Simulation summary

| Crystal | Space group | Method | Mean atomic volume [A^3/atom] | expt. |
|---|---|---|---|---|
| Al5Au5Ba2 | Amm2, No. 38 | r2SCAN | 21 | - |
| BaPbSn2O6 | Imm2 | HSE06 | 14 | - |
| KLuZn2Ge2 | P-6m2 | r2SCAN | 23 | - |
| CsRh2As2 | I4/mmm | r2SCAN | 24 | - |
| TcYGeSi | Cmcm, No. 63 | r2SCAN | 19 | - |
| PbBeO2 | C2221 | r2SCAN | 14 | - |
| PdZr2Sb3 | P-4m2, No. 115 | r2SCAN | 23 | - |
| AgY | Cmcm, No. 63 | r2SCAN+rVV10 | 24 | AgY (Pm-3m): volume = 23.52 Å³/atom (diffraction) |
| TiBaTeO6 | P312, No. 149 | HSE06 | 15 | - |
| Na4LiAgBi2 | P-6m2 | r2SCAN | 27 | - |
| Pd2Li3H2F | I4/mmm, No. 139 | r2SCAN | 10 | - |
| K2P2O5F2 | C2/c, No. 15 | r2SCAN+rVV10 | 15 | volume = 15.64 Å³/atom (diffraction) |
| ZnSe6 | C2, No. 5 | r2SCAN+rVV10 | 26 | - |
| SnLi12Sb3 | Pm-3m, No. 221 | r2SCAN | 18 | - |
| ThLi2N2 | P-3m1, No. 164 | r2SCAN+rVV10 | 13 | ThLi2N2 (P-3): volume = 13.11 Å³/atom (diffraction) |
| AlLiNa | Imma, No. 74 | r2SCAN | 22 | - |